| crystal | symmetry | case | lab value | method | result |
|---|---|---|---|---|---|
| Al2TeO6 | P-31m | - | - | hybrid DFT (HSE06) | theoretical lowest direct bandgap 3.78 eV; theoretical band-gap energy (incl. SOC) 3.79 eV; ρ 5.57 g/cm^3; signed distance to the hull of all other phases (positive above) 93 meV atom⁻¹ |
| triclinic Na26YNb7O32 | P1 | - | - | DFT (r2SCAN) | theoretical band gap 3.31 eV |
| KAsF6 | R-3 | - | volume = 14.17 Å³/atom (291 K, diffraction) | DFT (r2SCAN) | volume 13.9 Å³ per atom |
| tetragonal Cd2OS | I-42d | - | - | DFT (r2SCAN) | bulk modulus B0 81 GPa |
| tetragonal Th2MoO5 | I4/m | - | - | r2SCAN, at 0 K, by one route | spontaneous polarisation 0 μC/cm2 |
| tetragonal Li4Zn3S5 | I-4m2 | (001) slab | - | DFT (r2SCAN) | surface energy γ 0.74 J/m² |
| PaGe | P63/mmc | - | - | DFT (r2SCAN) | bulk modulus B0 92 GPa |
| monoclinic Sc3GaO6 | P21/m | (100) slab | - | r2SCAN+rVV10 | surface energy γ 0.93 J/m² |